Calculated properties

Calculations on Ga substituting for Si (site 1 of 2) in alpha-Si3N4 (P31c) (1 in 12) with LAK (remark: doubtful: the moment doesn't fit the electron count, so bands are partly filled on this k-mesh) yield a theoretical widest DOS gap near the Fermi level EF of 5.561 eV and a theoretical HOMO-LUMO energy gap ΔEHL of 0.000 eV. Experimentally, undoped Si3N4 (P31c) has an optical gap of 5.6 eV (powder, diffuse reflectance edge).

Calculations on the (100) surface of SiGeC2 (P-4m2) (7.9 Å film, hydrogen-capped) with PBEsol yield an excess energy per unit surface area vs. the bulk and free H2 molecules of -0.202 J/m^2.

Calculations on a neutral Ni-on-Y antisite in half-Heusler YNiBi (F-43m) (24-atom cell, from the pure elements) with PET-OMat-S (machine-learned potential) yield a defect formation enthalpy ΔHf of 3.85 eV.

Calculations on monoclinic As2 Ni1 (C2/c, no. 15) with HSE06 yield a theoretical minimum direct band gap of 1.692 eV. In the lab, As2 Ni1 (β, rammelsbergite, marcasite type, Pnnm) shows a band gap of 0.05 eV (ceramic, approximate thermal gap from 400-500 K data, sintered sample, resistivity versus temperature).

With PBEsol, we obtain for a Ge(111) slab (16.6 Å thick hydrogen-passivated film) (remark: doubtful: it includes the strain energy of another functional's geometry) an excess energy per unit surface area vs. the bulk and free H2 molecules of 0.276 J/m^2.

With LDA, we obtain for a trigonal ordered In0.5Ga0.5Sb(11-20) slab (P3m1, no. 156) (6.8 Å thick) an E_vac − E_VBM of 4.98 eV.

With MACE-MPA-0+D3(BJ) (machine-learned potential), we obtain for monoclinic Al1 Ga2 Li3 O6 (C2/m, no. 12) a wavenumber of the lowest-lying optical phonon at the Brillouin zone centre (negative if imaginary) of 155.9 cm-1.

Calculations on trigonal Al1 Cu2 In1 O4 (P-3m1, no. 164) with PBEsol (remark: doubtful) yield a hole eff. mass (directional harmonic avg.) of 3.278 m_e.

Calculations on rhombohedral Li1 O6 Sb1 Sn1 Ti1 (R3, no. 146) with PBE yield a theoretical electronic band gap of 1.74 eV.

With PBE, we obtain for Fe8CN (Fm-3m) a length of lattice vector a of 7.576 Å.

With r2SCAN+D3(BJ), we obtain for HfCl4 (P2/c) a length of lattice vector a of 6.287 Å, a unit cell dimension b of 7.317 Å, a c-axis length of 6.169 Å, a density ρ of 3.964 g/cm^3, an average nearest-neighbour interatomic distance of 2.368 Å and a conventional unit cell angle β of 109.0 degrees. In experiments on it, a = 6.327, b = 7.377, c = 6.2 Å (diffraction, on the paper's own axes) and the density is 3.9 g/cm³.

With PET-OMAD-S (machine-learned potential), we obtain for tetragonal C1 Nb2 Si1 (P4/mmm, no. 123) a wavenumber of the lowest-lying optical phonon at the Brillouin zone centre (negative if imaginary) of -131.5 cm-1.

With LDA, we obtain for alpha-PbO a polycrystalline shear modulus in the Voigt-Reuss-Hill approximation of 18.99 GPa, an E_VRH of 48.81 GPa, a C11 of 86.58 GPa, a C12 of 79.72 GPa, a C13 of 19.23 GPa and a C33 of 28.11 GPa.

Calculations on a sheet of InS (P63/mmc) (2 layers) with PBE+D3(BJ) yield a hole eff. mass (directional harmonic avg.) of 3.364 m_e.

With LDA, we obtain for orthorhombic Ni1 Si2 Ti1 (Pmmn, no. 59) (remark: without LO-TO splitting) a top zone-centre optical mode of 449 cm-1.

With PBEsol, we obtain for the (100) surface of MgBi2O6 (P42/mnm) (4.9 Å film) an E_surf of 1.05 J/m^2.

Calculations on D023 ZrAl3 (I4/mmm) with r2SCAN+D3(BJ) yield an enthalpy of formation of -0.54 eV atom⁻¹. In the lab, it shows a formation enthalpy of -206 kJ/mol (at 298 K, by solution calorimetry).

Calculations on antimony at the selenium position in hexagonal Cu1 S3 Sc2 Se1 (P-6m2, no. 187) (1 of 4 replaced) with PET-OMat-S (machine-learned potential) (remark: doubtful: it includes the strain energy of another functional's geometry) yield an energy of substitution of 2.44 eV.

Calculations on a NiAs-type CrSb(10-10) slab (10.3 Å thick) with PBE yield a DOS near EF (about ±0.2 eV) of 0.434 states/eV per atom, a near-EF spin polarization of 44.46 % and a largest local magnetic moment (spin contribution) of 3.545 μB.

With PBEsol, we obtain for niobium at the titanium position (6-fold site) in rhombohedral Bi1 Na1 O6 Ti2 (R3, no. 146) (x_Nb = 12.5%) a length of lattice vector a of 5.466 Å, a c-axis length of 13.55 Å, an avg. dopant–NN distance (6 neighbors) of 1.985 Å and a change in cell volume per atom of 0.592 %.

With LDA, we obtain for a free-standing 2D crystal of rhombohedral S2 Sb2 Sn1 Te2 (R3m, no. 160) (1-layer-thick film) (remark: doubtful) an electron affinity of 4.92 eV.

Calculations on an orthorhombic Ag3Sn(100) slab (9.5 Å thick) with PET-MAD-S 1.6 (machine-learned potential) yield an E_surf of 0.72 J/m^2.

With TPSS, we obtain for a tetragonal ordered Hf0.5Zr0.5O2(110) slab (I41/a, no. 88) (7.1 Å thick) an electron affinity of 2.09 eV.

Calculations on monoclinic Ge1 Si11 (Cm, no. 8) with LAK yield a theoretical widest DOS gap near the Fermi level EF of 0.973 eV and a theoretical HOMO-LUMO energy gap ΔEHL of 0.973 eV.